[PBE] Er3MnC4 (Immm): cell parameter a = 3.713 angstrom, b lattice parameter = 4.510 angstrom, c = 12.71 angstrom
[PBE] cubic PbVO3, at 12 gigapascals: cell parameter a = 3.824 angstrom, volumetric mass density = 9.089 g/cm³, nearest-neighbor distance averaged over all atoms = 2.071 angstrom, mean Pb-site bond distance (CN = 12) = 2.704 angstrom
[PBE] Cs2RbF3 (I4/mmm): cell parameter a = 4.251 angstrom, c = 18.00 angstrom, volumetric mass density = 4.170 g/cm³, nearest-neighbor distance averaged over all atoms = 2.917 angstrom, minimum first-shell distance around Rb = 2.872 angstrom, first-shell Rb bond distance (max.) = 3.006 angstrom
[r2SCAN] SrCaTi2O6 (Fm-3m): cell parameter a = 7.761 angstrom, volumetric mass density = 4.539 g/cm³, nearest-neighbor distance averaged over all atoms = 2.101 angstrom
[PBE] HgZn7Se4S4 (Pm), +2% biaxial strain in the (001) plane: cell parameter a = 7.066 angstrom, b lattice parameter = 4.072 angstrom, c = 12.95 angstrom, volumetric mass density = 4.912 g/cm³, nearest-neighbor distance averaged over all atoms = 2.422 angstrom, minimum first-shell distance around Se = 2.485 angstrom
[PBEsol] KNi2In9 (P6/mmm), (11-20) in-plane biaxial strain of -1%: cell parameter a = 8.651 angstrom, c = 4.262 angstrom, volumetric mass density = 7.088 g/cm³, nearest-neighbor distance averaged over all atoms = 2.779 angstrom, minimum first-shell distance around K = 3.754 angstrom, first-shell K bond distance (max.) = 4.385 angstrom [experiment: unstrained KNi2In9 (P6/mmm): a = 8.791, c = 4.238 Å (293 K, diffraction)]
[PBE] δ-MoN (P6_3mc), (0001) in-plane biaxial strain of -1.2%: cell parameter a = 5.684 angstrom, c = 5.701 angstrom, volumetric mass density = 9.157 g/cm³, nearest-neighbor distance averaged over all atoms = 2.143 angstrom, minimum first-shell distance around Mo = 2.125 angstrom, first-shell Mo bond distance (max.) = 2.222 angstrom [experiment: unstrained MoN (hexagonal): density 9.2 g/cm³ (298 K); unstrained MoN (hexagonal, N superlattice, P63mc): a = 5.725, c = 5.608 Å]
[PBE] Cs3KAg2Sb2 (Pm), (001) in-plane biaxial strain of +3%: cell parameter a = 7.139 angstrom, b lattice parameter = 7.002 angstrom, c = 7.192 angstrom, volumetric mass density = 4.348 g/cm³, nearest-neighbor distance averaged over all atoms = 3.289 angstrom, minimum first-shell distance around Cs = 3.868 angstrom
[PBE] Co2Cr3MnC4 (Cmcm): cell parameter a = 2.871 angstrom, b lattice parameter = 9.218 angstrom, c = 13.25 angstrom
[r2SCAN] CoPt2NiGe4 (Pm), -1.6% uniaxial strain parallel to [100]: cell parameter a = 5.334 angstrom, b lattice parameter = 3.618 angstrom, c = 6.084 angstrom, volumetric mass density = 11.29 g/cm³, nearest-neighbor distance averaged over all atoms = 2.383 angstrom, minimum first-shell distance around Pt = 2.480 angstrom
[PBE+U] CrMn2SbO6 (P2_1/c): cell parameter a = 5.307 angstrom, b lattice parameter = 5.446 angstrom, c = 9.311 angstrom, ∠(a, c) of the conventional cell = 124.4 deg [experiment: a = 5.218, b = 5.371 Å (300 K, neutron powder diffraction, on the paper's own axes)]
[LDA] AuCu2 (P-3m1), -1% uniaxial strain parallel to [0001]: cell parameter a = 2.728 angstrom, c = 6.141 angstrom, volumetric mass density = 13.59 g/cm³, nearest-neighbor distance averaged over all atoms = 2.507 angstrom, minimum first-shell distance around Cu = 2.430 angstrom, first-shell Cu bond distance (max.) = 2.728 angstrom
[PBE+U] Ba3RuCrO7 (I4mm): cell parameter a = 4.016 angstrom, c = 21.64 angstrom
[r2SCAN+D3(BJ)] HfSSe (P3m1): cell parameter a = 3.681 angstrom, c = 6.038 angstrom, volumetric mass density = 6.786 g/cm³, nearest-neighbor distance averaged over all atoms = 2.577 angstrom
[PBEsol] ScTaPd6 (P4/mmm), +3% uniaxial strain parallel to [110]: cell parameter a = 3.974 angstrom, c = 7.753 angstrom, volumetric mass density = 11.73 g/cm³, nearest-neighbor distance averaged over all atoms = 2.741 angstrom, minimum first-shell distance around Ta = 2.734 angstrom, first-shell Ta bond distance (max.) = 2.855 angstrom
[PBE+U] Li4BiFe3O8 (R-3m): cell parameter a = 6.270 angstrom, c = 14.85 angstrom